Within r²SCAN, Zn4S2SeTe [P3m1] (+2% axial strain in the [0001] direction) is found to have a volume of 22.8 Å³/atom. Within GGA-PBEsol, Zn4AuCdSr2 [Pm] (remark: doubtful: it relaxed to a cell whose proportions differ from the given one's by over 8%) is found to have a volume of 21.3 Å³/atom. Experiment gives HgO (Imm2) a volume of 16.13 Å³/atom (diffraction). cinnabar-type HgO was studied in rev-vdW-DF2 (remark: doubtful), where its volume equals 16.6 Å³/atom. TaCo [P4/nmm] was studied in SCAN+rVV10, where its volume equals 13.8 Å³/atom. Within GGA-PBEsol, GaVSe2 [R-3m] is found to have a volume of 19.9 Å³/atom. Within GGA-PBEsol, PbBaGe2O6 [Fm-3m] is found to have a volume of 11.7 Å³/atom. Co2ZrAs2 [P-3m1] was studied in GGA-PBEsol, where its volume equals 15.4 Å³/atom. In experiments on unstrained Cr (Im-3m), the volume is 11.99 Å³/atom (diffraction). α-Cr ((001)-plane biaxial strain: -0.5%) was studied in PET-MAD-S 1.6 (machine-learned potential), where its volume equals 11.3 Å³/atom. Within MACE-MPA-0 (machine-learned potential), Co4RuNb [F-43m] is found to have a volume of 12.4 Å³/atom. LaZnGeI [R-3m] (+3.6% biaxial strain in the (0001) plane) was studied in PET-OMat-S+D3(BJ) (machine-learned potential), where its volume equals 29.9 Å³/atom. Within r²SCAN, SnAg [Cmcm] is found to have a volume of 22.1 Å³/atom. PbPdI6 [R-3m] was studied in r²SCAN, where its volume equals 42.7 Å³/atom. PtAg3 [Pm-3m] was studied in LDA, where its volume equals 15.6 Å³/atom. Ti6Nb3FeRu2 [Cmmm] (-3% uniaxial strain along [100]) was studied in GGA-PBEsol, where its volume equals 15.2 Å³/atom. Within PET-MAD-S 1.6 (machine-learned potential), GaSiSbN4 [R3] is found to have a volume of 17.0 Å³/atom. Experiment gives unstrained AuTa3 (Pm-3n) a volume of 17.78 Å³/atom (diffraction). Within PET-OMat-S (machine-learned potential), A15 AuTa3 [Pm-3n] ((111)-plane biaxial strain: -3%) is found to have a volume of 17.7 Å³/atom. ZrRu3N4 [Cmmm] (at 3 GPa) was studied in r²SCAN, where its volume equals 10.2 Å³/atom. Al2FeV3C2 [P3m1] ((0001)-plane biaxial strain: -1%) was studied in GGA-PBEsol, where its volume equals 11.3 Å³/atom. Within BEEF-vdW, BaCs2ClI3 [Immm] is found to have a volume of 58.7 Å³/atom. Within r²SCAN, Sc2CO [R-3m] is found to have a volume of 13.6 Å³/atom. Within GGA-PBEsol, Hg2Cd2MgTe5 [I-4m2] (+2% axial strain in the [001] direction) is found to have a volume of 34.5 Å³/atom. NaHf2Cl6 [P-31m] was studied in LDA, where its volume equals 22.6 Å³/atom. Al2TaPO8 [Cmmm] (at 6 GPa) was studied in r²SCAN, where its volume equals 8.9 Å³/atom. Within GGA-PBEsol, Hg4ZnSe2Te3 [Cm] is found to have a volume of 30.7 Å³/atom.